Simulation summary

Q: What does HSE give for AuNbTaHf in F4̄3m?
A: The cell volume per atom is 18 Å^3/atom.

Task: estimate the GGA-PBEsol result for InCsSe₂ in C2/c.
Answer: cell volume per atom 37 Å^3/atom

Task: estimate the PET-MAD-S 1.6 (machine-learned potential) result for Ba₂AsI in R3̄m.
Answer: cell volume per atom 42 Å^3/atom

Task: estimate the EAM (force field) result for Heusler AlCu₂Ti (+0.8% biaxial strain in the (001) plane).
Answer: cell volume per atom 14 Å^3/atom
Experiment gives unstrained AlCu2Ti (Fm-3m) a volume of 13.66 Å³/atom (diffraction).

Q: What does TM give for trigonal BaSi2 in P-3m1 (at 1 GPa)?
A: The cell volume per atom is 24 Å^3/atom.
Experimentally, BaSi2 (P-3m1) at ambient pressure has a volume of 25.20 Å³/atom (diffraction).

Task: estimate the optB86b-vdW+U result for Cu₂BaSiSe₂Te₂ in C2.
Answer: cell volume per atom 27 Å^3/atom

Q: What does MACE-MPA-0 (machine-learned potential) give for MgCd3SeS3 in Amm2?
A: The cell volume per atom is 26 Å^3/atom.

Task: estimate the rVV10 result for TaWS3Te in P3m1 (+1% uniaxial strain along [1-100]).
Answer: cell volume per atom 21 Å^3/atom

Q: What does SCAN+rVV10 give for NiTi₂ in I4/mcm?
A: The cell volume per atom is 14 Å^3/atom.
Experiment gives NiTi2 (Fd-3m) a volume of 14.94 Å³/atom (diffraction).

Task: estimate the r²SCAN result for Pb2SeTe in P4/nmm.
Answer: cell volume per atom 32 Å^3/atom

Q: What does GGA-PBEsol give for Mn2CoZn in P4mm (-0.75% biaxial strain in the (100) plane) (remark: doubtful)?
A: The cell volume per atom is 11 Å^3/atom.

Task: estimate the r²SCAN result for wurtzite H₄NF (at 6 GPa).
Answer: cell volume per atom 8 Å^3/atom
Measurements on H4NF (P63mc) at ambient pressure find a volume of 10.17 Å³/atom (diffraction).

Task: estimate the DFT-LDA result for tantalum phosphide (TaP) in I4₁md.
Answer: cell volume per atom 15 Å^3/atom

Q: What does MACE-MPA-0 (machine-learned potential) give for delafossite AgInO2 in R-3m (+2% uniaxial strain along [11-20])?
A: The cell volume per atom is 16 Å^3/atom.
In experiments on unstrained AgInO2 (R-3m), the volume is 14.63 Å³/atom (diffraction).

Q: What does r²SCAN give for AlGa₄N₂P₃ in R3m?
A: The cell volume per atom is 17 Å^3/atom.

Q: What does PET-OMat-S (machine-learned potential) give for Zn₂Mg₃O₅ in I4/mmm (at 12 GPa)?
A: The cell volume per atom is 9 Å^3/atom.

Task: estimate the vdW-DF2 result for Ta2WN3 in R32.
Answer: cell volume per atom 11 Å^3/atom

Task: estimate the r²SCAN-L result for AuGaTe2 in P1 (remark: doubtful: it relaxed to a cell whose proportions differ from the given one's by over 8%).
Answer: cell volume per atom 31 Å^3/atom

Task: estimate the PBEsol+D3(BJ) result for AuBa₂N in R3̄m.
Answer: cell volume per atom 26 Å^3/atom

Q: What does r²SCAN give for Lu₂Ba₂O₅ in P4/mmm (-1.5% biaxial strain in the (001) plane)?
A: The cell volume per atom is 17 Å^3/atom.

Task: estimate the r²SCAN+rVV10 result for Al₄Pd₅Ag in P4/mmm.
Answer: cell volume per atom 14 Å^3/atom

Q: What does r²SCAN+D4 give for In₃N₂P in P3m1?
A: The cell volume per atom is 18 Å^3/atom.

Q: What does HSE give for keutschite (Cu₂AgAsS₄)?
A: The cell volume per atom is 20 Å^3/atom.

Task: estimate the HSE result for Co₂BaC₂ in I4/mmm.
Answer: cell volume per atom 13 Å^3/atom

Q: What does HISS give for InHg₂CuSe₄ in I4̄ (+1% biaxial strain in the (001) plane)?
A: The cell volume per atom is 27 Å^3/atom.

Task: estimate the GGA-PBEsol result for TiCoSi in P4/nmm.
Answer: cell volume per atom 13 Å^3/atom

Q: What does rev-vdW-DF2 give for Si₃GeO₈ in R3̄?
A: The cell volume per atom is 8 Å^3/atom.

Task: estimate the GGA-PBEsol result for Zn₄Si in Cmmm.
Answer: cell volume per atom 16 Å^3/atom

Q: What does PET-OMat-S (machine-learned potential) give for Fe₃Y₂LaSi₆ in C2/m?
A: The cell volume per atom is 17 Å^3/atom.

Q: What does r²SCAN give for TiRh5 in Cmmm (at 5 GPa)?
A: The cell volume per atom is 14 Å^3/atom.

Task: estimate the PET-OMat-S (machine-learned potential) result for RuZr₂HfN₄ in I4/mmm.
Answer: cell volume per atom 12 Å^3/atom

Q: What does HSE give for T′-La2CuO4 in I4/mmm (-0.75% biaxial strain in the (100) plane)?
A: The cell volume per atom is 14 Å^3/atom.
Measurements on unstrained La2CuO4 (Cmce) find a volume of 13.58 Å³/atom (diffraction).